Task: estimate the r²SCAN result for Ca3SiO (Pnma).
Answer: formation energy from the elements -1.6 eV per atom

Q: What does r²SCAN give for the Cr<sub>2</sub>NiS<sub>4</sub>(001) surface (C2/m, No. 12) (5.1 Å film) (remark: doubtful)?
A: The total magnetic moment per atom is 0.6 μB per atom.

Task: estimate the MS-PBEl result for the (100) surface of YIrSi3 (I4mm) (8.3 Å film) (remark: doubtful: it includes the strain energy of another functional's geometry).
Answer: surface energy σ 1.3 J/m²

Task: estimate the PBEsol+SOC result for the Al<sub>5</sub>CoCu<sub>3</sub>Ni(110) surface (P4mm, No. 99) (6.2 Å film).
Answer: total magnetic moment per atom 0.0 μB per atom

Q: What does GGA-PBEsol give for the (010) surface of RbBeCl3 (Cmc21) (13.7 Å film)?
A: The electron affinity (EA) is 1.6 eV.

Q: What does r2SCAN+D3(BJ) give for SSb<sub>4</sub>SeTe<sub>4</sub> (Cm, No. 8)?
A: The harmonic average of the effective mass of holes over crystal directions is 0.271 mₑ.

Task: estimate the r²SCAN result for InN<sub>4</sub>ScY<sub>2</sub> (Pmm2, No. 25).
Answer: calculated maximum gap around the Fermi energy 1.204 eV and calculated highest occupied to lowest unoccupied eigenvalue gap 1.204 eV

Task: estimate the GGA-PBEsol result for Ho<sub>2</sub>O<sub>2</sub>Sb (I4/mmm, No. 139).
Answer: cell length a 3.790 Å, cell parameter along the c axis 13.25 Å, volumetric mass density 8.439 g/cm3, mean distance to the closest neighbouring atom 2.449 Å and separation of the closest pair of atoms 2.194 Å
When it is measured, a = 3.828 Å (single crystal, 293 K, single-crystal X-ray diffraction).

Task: estimate the HSE03 result for P<sub>S</sub> (site 1 of 2) in Cd<sub>7</sub>S<sub>4</sub>Se<sub>3</sub> (R3, No. 146) (1 in 8).
Answer: calculated highest occupied to lowest unoccupied eigenvalue gap 0.000 eV

Task: estimate the PET-OMAD-S+D3(BJ) (machine-learned potential) result for SSb<sub>2</sub>SeTe<sub>2</sub> (P-1, No. 2).
Answer: formation energy from the elements -0.2 eV per atom

Task: estimate the SOGGA result for AsCu<sub>6</sub>PS<sub>4</sub>Se<sub>4</sub> (Amm2, No. 38).
Answer: electronic DOS in a window of about ±0.4 eV centered on the Fermi energy 0.216 states/eV per atom and mixing energy relative to Cu<sub>3</sub>AsS<sub>2</sub>Se<sub>2</sub> and Cu<sub>3</sub>PS<sub>2</sub>Se<sub>2</sub> in the Fmm2 structure 4.441 meV atom⁻¹

Task: estimate the mBEEF result for the As<sub>4</sub>Ga<sub>4</sub>SZn(11-20) surface (R3m, No. 160) (7.9 Å film).
Answer: electron affinity (EA) 4.0 eV